[PBE] Ni-Zn-Sn compound NiZnSn2 (P-3m1, #164), biaxially strained by -2% in the (0001) plane (remark: without LO-TO splitting): maximum zone-center phonon frequency (no LO-TO splitting) = 205 1/cm
[optB88-vdW] AlB7P8 (Pmm2, #25): cell volume per atom = 17.3 Å³ per atom
[PBEsol] fcc Ag: D(E) averaged from about 0.2 eV below to about 0.2 eV above EF = 0.263 states/eV per atom, mean Fermi velocity ⟨vF⟩ = 14.19 10⁵ m/s, Voigt–Reuss–Hill shear modulus = 35.39 GPa, Hill-averaged Young's modulus = 96.57 GPa, C11 = 143.9 GPa, C12 = 106.2 GPa; vs measured: shear modulus 30.3 GPa (293 K, isotropic aggregate), Young's modulus 76 GPa (fcc, annealed), C11 123 GPa, C12 93.7 GPa (single crystal, 298 K)
[PBEsol] La2Si2O7 (P2_1/m, #11), biaxially strained by +0.5% in the (001) plane: cell volume per atom = 14.7 Å³ per atom; vs measured: unstrained La2Si2O7 (P-1): volume 13.17 Å³/atom (diffraction)
[PW91] SnSe, sheet: EA = 3.45 eV
[PBE] wurtzite InN: Voigt–Reuss–Hill shear modulus = 48.18 GPa, Hill-averaged Young's modulus = 126.3 GPa, C11 = 183.0 GPa, C12 = 86.24 GPa, C13 = 71.00 GPa, C33 = 182.1 GPa; vs measured: C12 104 GPa (298 K); InN (P63mc): C11 225 GPa (film, grazing-incidence inelastic x-ray scattering), C13 108 GPa (film, grazing-incidence inelastic x-ray scattering), C33 265 GPa (film, grazing-incidence inelastic x-ray scattering)
[PBEsol] Sc6InB2Sb (P4/mmm): cell volume per atom = 19.5 Å³ per atom
[r2SCAN] lithium vanadium oxide (LiV2O4) (Fd-3m, #227), +1.5% equibiaxial strain in (001), other strain components zero: mean distance to the closest neighbouring atom = 1.965 Å, d_min(Li–first shell) = 1.961 Å, longest Li bond length in the first coordination shell = 1.961 Å